hexagonal CsLiS in No. 187 (cell parameters taken from CsLiSe) was studied in DFT (PBEsol), where its calculated Eg equals 2.16 eV. orthorhombic strontium orthostannate in No. 64 was studied in rigid-ion Morse (force field) (remark: doubtful), where its atomic volume equals 15.0 A^3/atom. Within r2SCAN meta-GGA, rhombohedral KMg2BO3Br2 in No. 155 is found to have an effective mass of electrons of 0.45 m0. GaAlPBi in P-4m2 was studied in HSE06 hybrid DFT, where its calculated Eg equals 0.36 eV. hexagonal NdHI2 in No. 194 ([11-20], [0001] shear strain component = +2.25%) was studied in MS-PBEl, where its magnetic moment per atom equals 0.75 Bohr magnetons per atom. Within HSE06 hybrid DFT, Y2Au2In in Cmmm is found to have a calculated Eg of 0.00 eV. Ba2RuRhGe2 in P-4m2 was studied in PET-OMat-S (machine-learned potential), where its isotropic shear modulus μ (Hill approximation) equals 29.15 GPa, its VRH-averaged elastic modulus E equals 70.57 GPa, its elastic stiffness coefficient c11 equals 97.94 GPa, its elastic stiffness coefficient c12 equals 31.18 GPa, its elastic stiffness coefficient c13 equals 22.45 GPa and its elastic stiffness coefficient c33 equals 45.84 GPa. Within r2SCAN meta-GGA, monoclinic YAgO2 in No. 12 is found to have a mean bond length between the Ag site and its 2 nearest neighbours of 2.059 Å. Within SCAN, trigonal PdAuNiSn in No. 156 is found to have an atomic volume of 17.7 A^3/atom. Within HSE06 hybrid DFT, CsCl-type ruthenium monosilicide in No. 221 ([110], [001] shear strain component = +2.25%) is found to have a density of states N(E) averaged over approximately EF ± 0.2 eV of 0.127 states/eV per atom, a strain energy per atom of 1.691 meV/atom and a shear stress of 2.008 GPa. Within HSE06 hybrid DFT, orthorhombic MgHfZnGa in No. 47 is found to have a density of states N(E) averaged over approximately EF ± 0.2 eV of 0.264 states/eV per atom and a Fermi-surface average of vF of 7.485 10⁵ m/s. tetragonal Mg2ZnN2 in No. 139 (-1.2% (100) biaxial strain) was studied in SevenNet-l3i5+D3(BJ) (machine-learned potential), where its strain energy per atom equals 3.378 meV/atom and its half-trace of the in-plane stress tensor (compression negative) equals -3.894 GPa. Within HSE06 hybrid DFT, Ca3MgO4 in Pmmm is found to have a calculated minimum direct band gap of 5.687 eV. Within DFT-LDA, monoclinic SrMoF6 in No. 12 (+0.75% (100) biaxial strain) is found to have a density of states N(E) averaged over approximately EF ± 0.2 eV of 0.909 states/eV per atom, a spin polarization around the Fermi energy of 100 % and a largest on-site spin moment of 1.524 μ_B. Within DD-PBE0, AgIn2Ga3S4Se4 in P2 is found to have a calculated Eg of 1.30 eV. Within DFT (PBEsol), hexagonal SrPt2Zn3 in No. 191 is found to have an in-plane ρλ product of 14.96 10⁻¹⁶ Ω m², a ρ0λ along c of 6.987 10⁻¹⁶ Ω m², a Poisson's ratio (Voigt–Reuss–Hill average) of 0.317, a polycrystalline longitudinal elastic wave velocity vl of 4.013 km/s, a S-wave velocity of the polycrystalline material of 2.077 km/s and a Debye temperature (elastic) of 264.4 K. Within DFT (PBEsol), monoclinic MgBeCd4Se2Te4 in No. 5 is found to have an atomic volume of 29.4 A^3/atom. Ti2NbRhAl4 in Pmmm was studied in r2SCAN meta-GGA, where its ρ equals 5.355 g/cm³, its average nearest-neighbour interatomic distance equals 2.727 Å, its a-axis lattice constant equals 3.853 Å, its b-axis lattice constant equals 4.023 Å, its unit-cell edge length c equals 7.991 Å and its mean bond length between the Rh site and its 12 nearest neighbours equals 2.754 Å. MgCu2SnSeTe3 in Cm was studied in PET-MAD-S 1.6+D3(BJ) (machine-learned potential), where its atomic volume equals 27.9 A^3/atom. CaS2O6 in R3 was studied in HSE06+D3(BJ), where its calculated Eg equals 7.23 eV. rhombohedral Tl2FBr in No. 166 (cell parameters taken from Cs2FBr) was studied in GW (G0W0 from r²SCAN), where its calculated minimum direct band gap equals 4.421 eV. Within HSE06 hybrid DFT, monoclinic Pb6S5Se in No. 12 (remark: without LO-TO splitting) is found to have a highest optical phonon frequency at Γ of 224 cm-1. Within vdW-DF2, Sr2AuO2I in R-3m (remark: without LO-TO splitting) is found to have a highest optical phonon frequency at Γ of 514 cm-1. Within PBEsol+U, ZnAl2Se4 in P-42m (+0.75% uniaxial strain along [110]) is found to have a strain energy per atom of 0.349 meV/atom and a σ (uniaxial, tension positive) of 0.634 GPa. Within r2SCAN meta-GGA, orthorhombic YLaCu in No. 63 (remark: without LO-TO splitting) is found to have a highest optical phonon frequency at Γ of 139 cm-1. monoclinic Sn2Ge3Se6 in No. 5 was studied in DFT (PBEsol), where its polycrystalline longitudinal elastic wave velocity vl equals 3.532 km/s, its S-wave velocity of the polycrystalline material equals 1.956 km/s and its Debye temperature (elastic) equals 224.9 K. Within SevenNet-0 (machine-learned potential), Nb2AsP in Imm2 is found to have an atomic volume of 17.2 A^3/atom. Within r²SCAN0, trigonal ordered Ga0.125Al0.875Sb in No. 156 is found to have a calculated minimum direct band gap of 2.061 eV. tetragonal Zr3ScAu4 in No. 107 was studied in HISS+SOC, where its density of states N(E) averaged over approximately EF ± 0.2 eV equals 0.475 states/eV per atom. Within r2SCAN meta-GGA, Rb4KH5 in R-3m (-3% biaxial strain in the (0001) plane, other dimensions held) is found to have a frequency of the lowest Γ-point optical mode (negative values denote imaginary frequencies) of 36.27 cm-1, an average ε∞ of 2.683, a mean long-wavelength refractive index of 1.638 and a signed birefringence (nε − nω) of 0.003. Within r2SCAN meta-GGA, cubic ZrFeIrIn in No. 216 is found to have an enthalpy of formation of -0.33 eV atom⁻¹. Within MACE-MPA-0 (machine-learned potential), CrB4 in Immm (-0.8% uniaxial strain along [100]) is found to have an atomic volume of 7.5 A^3/atom. Experimentally, unstrained CrB4 (Immm) has a volume of 7.48 Å³/atom (293 K, diffraction).